{"compound": "rhombohedral Pd20Te7 (01-12) contact on orthorhombic MgB7 (010)", "method": "r2SCAN+rVV10 with HSE06 band edges", "remark": "this method failed a lab check: a barrier's change between two metals on one substrate", "Ec − EF at the interface [eV]": 1.33, "EF − Ev at the interface [eV]": 0.825}
{"compound": "Al0.5P0.5O1.22N0.52 gate dielectric on GaN", "method": "dielectric-dependent PBE0", "remark": "a learned potential made the glass", "calculated band gap of the dielectric [eV]": 7.11}
{"compound": "I4/mcm SrS2(112) on P63/mmc MoS2(0001)", "method": "r2SCAN+rVV10", "work of separation W_sep [J/m2]": 0.430, "minimum distance across the interface d_min [angstrom]": 2.95, "dipole potential step across the interface [eV]": -0.578}
{"compound": "C2/c SrGeO3(10-1) on R-3c AlF3(01-12)", "method": "r2SCAN+rVV10", "work of separation W_sep [J/m2]": 1.10, "minimum distance across the interface d_min [angstrom]": 1.78, "dipole potential step across the interface [eV]": -1.71}
{"compound": "trigonal SnS2 (0001)/rhombohedral Al2O3 (0001) interface", "method": "r2SCAN+rVV10", "work of separation W_sep [J/m2]": 0.401, "minimum distance across the interface d_min [angstrom]": 2.71, "dipole potential step across the interface [eV]": -0.729}
{"compound": "Pnma Sr2Si(100) on P-6m2 InSe(0001)", "method": "r2SCAN+rVV10 with HSE06 band edges", "hole barrier from Sr2Si into InSe [eV]": 1.19, "electron barrier from InSe into Sr2Si [eV]": 0.885}
{"compound": "LaxY1−xScO3 (x = 0.5)/SrZrxHf1−xO3 (x = 0.5) heterojunction (substrate: La0.5Y0.5ScO3(001))", "method": "a dielectric-dependent hybrid + spin-orbit coupling", "remark": "this method failed a lab check: barrier for electrons", "electron barrier from La0.5Y0.5ScO3 into SrZr0.5Hf0.5O3 [eV]": -0.766}
{"compound": "cubic RbBr (110)/cubic KMnF3 (110) junction", "method": "r2SCAN+rVV10 with HSE06 band edges", "hole barrier from RbBr into KMnF3 [eV]": -0.0323, "electron barrier from KMnF3 into RbBr [eV]": 0.251}
{"compound": "TcTi–ZrO2 interface", "method": "r²SCAN", "remark": "a learned potential made the glass; this method failed a lab check: effective work function on HfO₂", "EWF [eV]": 3.96}
{"compound": "TaN (10-10) [P-62m] contact on monoclinic As2Te3 (100)", "method": "r2SCAN+rVV10 with HSE06 band edges", "remark": "this method failed a lab check: a barrier's change between two metals on one substrate", "Ec − EF at the interface [eV]": 0.0457, "EF − Ev at the interface [eV]": 0.619}
{"compound": "tetragonal Ba3SiO5 (112)/rhombohedral ZnTiO3 (10-14) interface", "method": "r2SCAN+rVV10", "work of separation W_sep [J/m2]": 0.727, "minimum distance across the interface d_min [angstrom]": 1.82, "dipole potential step across the interface [eV]": -1.84}
{"compound": "cubic YIr2 (100)/rhombohedral SnSb2Te4 (0001) interface", "method": "r2SCAN+rVV10", "remark": "this method failed a lab check: work of separation", "work of separation W_sep [J/m2]": 2.07}
{"compound": "Fm-3m Al(100) on Cmc21 Ca3Ti2O7(100)", "method": "r2SCAN+rVV10 with HSE06 band edges", "remark": "this method failed a lab check: a barrier's change between two metals on one substrate", "Ec − EF at the interface [eV]": 0.203, "EF − Ev at the interface [eV]": 3.83}
{"compound": "rhombohedral perovskite LaCuO3 (01-12)/orthorhombic IrGe (001) interface", "method": "r2SCAN+rVV10", "work of separation W_sep [J/m2]": 3.14, "minimum distance across the interface d_min [angstrom]": 1.82, "work function difference (LaCuO3 minus IrGe) [eV]": 1.61}
{"compound": "cubic Co2MnSi (110)/cubic Cu3TaSe4 (110) interface", "method": "r2SCAN+rVV10", "remark": "this method failed a lab check: work of separation", "work of separation W_sep [J/m2]": 1.38}
{"compound": "hexagonal close-packed Lu (0001) contact on cubic Si (111), lattice match 2", "method": "r2SCAN+rVV10 with HSE06 band edges", "remark": "this method failed a lab check: a barrier's change between two metals on one substrate", "Ec − EF at the interface [eV]": 0.367, "EF − Ev at the interface [eV]": 0.749}
{"compound": "LaAlO3/SrTiO3 heterojunction (substrate: NaTa0.75Nb0.25O3(001))", "method": "a dielectric-dependent hybrid + spin-orbit coupling", "remark": "this method failed a lab check: barrier for electrons", "electron barrier from LaAlO3 into SrTiO3 [eV]": -1.74}
{"compound": "Fm-3m Rb2O(100) on I-4 Cu2ZnSnS4(100)", "method": "r2SCAN+rVV10 with HSE06 band edges", "hole barrier from Rb2O into Cu2ZnSnS4 [eV]": 0.00401, "electron barrier from Cu2ZnSnS4 into Rb2O [eV]": 1.42}
{"compound": "ThSiO4", "space_group": "P21/c", "method": "r²SCAN", "E_form [eV/atom]": -3.61, "experiment": "formation enthalpy = -2111 kJ/mol (by oxide melt solution calorimetry)"}
{"compound": "cubic LaAlO3 (110)/monoclinic Bi2In4S9 (101) junction, lattice match 3", "method": "r2SCAN+rVV10 with HSE06 band edges", "hole barrier from LaAlO3 into Bi2In4S9 [eV]": -1.01, "electron barrier from Bi2In4S9 into LaAlO3 [eV]": 1.56}
{"compound": "cubic TiN (100)/rhombohedral CaPtF6 (01-12) interface", "method": "r2SCAN+rVV10", "remark": "this method failed a lab check: work of separation", "work of separation W_sep [J/m2]": 2.57}
{"compound": "rhombohedral Ni3Se2 (01-12)/cubic BAs (110) interface", "method": "r2SCAN+rVV10", "remark": "this method failed a lab check: work of separation", "work of separation W_sep [J/m2]": 1.34}
{"compound": "P63/mmc Re(10-10) on F-43m GaN(100)", "method": "r2SCAN+rVV10 with HSE06 band edges", "remark": "this method failed a lab check: a barrier's change between two metals on one substrate", "Ec − EF at the interface [eV]": 0.795, "EF − Ev at the interface [eV]": 2.21, "experiment": "Re on GaN: Schottky barrier for electrons = 0.82 eV (1.5e+17 carriers per cm³, n-type, ideality factor 1.1)"}
{"compound": "face-centered cubic Au (100)/SnSe (010) [Cmcm] interface", "method": "r2SCAN+rVV10", "remark": "this method failed a lab check: work of separation", "work of separation W_sep [J/m2]": 1.24}
{"compound": "SrxPb1−xSnO3 (x = 0.5)/SrHfxTi1−xO3 (x = 0.75) heterojunction (substrate: K0.5Ag0.5Ta0.5Nb0.5O3(001))", "method": "a dielectric-dependent hybrid + spin-orbit coupling", "remark": "this method failed a lab check: barrier for electrons", "electron barrier from Sr0.5Pb0.5SnO3 into SrHf0.75Ti0.25O3 [eV]": 0.846}
{"compound": "tetragonal AgLaOS (001)/hexagonal MoSe2 (0001) interface, lattice match 2", "method": "r2SCAN+rVV10", "work of separation W_sep [J/m2]": 0.642, "minimum distance across the interface d_min [angstrom]": 2.57, "dipole potential step across the interface [eV]": -0.00660}
{"compound": "P-3m1 MgCl2(0001) on Pm-3m CsHgF3(100)", "method": "r2SCAN+rVV10", "work of separation W_sep [J/m2]": 0.265, "minimum distance across the interface d_min [angstrom]": 2.91, "dipole potential step across the interface [eV]": -0.476}
{"compound": "rhombohedral Ba2NF (0001)/trigonal CaMg2Bi2 (0001) junction", "method": "r2SCAN+rVV10 with HSE06 band edges", "hole barrier from Ba2NF into CaMg2Bi2 [eV]": -1.03, "electron barrier from CaMg2Bi2 into Ba2NF [eV]": 0.235}
{"compound": "Ta4Mo3Fe", "space_group": "No. 47", "method": "r²SCAN", "bulk modulus B [GPa]": 227}
{"compound": "C-type Gd2O3 (110)/cubic GaSb (110) junction", "method": "r2SCAN+rVV10 with HSE06 band edges", "remark": "4f levels left out", "hole barrier from Gd2O3 into GaSb [eV]": -2.52, "electron barrier from GaSb into Gd2O3 [eV]": 2.26}
{"compound": "4H-CdBr2 (0001)/B3 BeTe (111)B junction", "method": "r2SCAN+rVV10 with HSE06 band edges", "hole barrier from CdBr2 into BeTe [eV]": -1.87, "electron barrier from BeTe into CdBr2 [eV]": -0.369}
{"compound": "orthorhombic SrGd2O4 (001)/InSe (0001) [P-6m2] junction", "method": "r2SCAN+rVV10 with HSE06 band edges", "remark": "4f levels left out", "hole barrier from SrGd2O4 into InSe [eV]": -0.709, "electron barrier from InSe into SrGd2O4 [eV]": 3.28}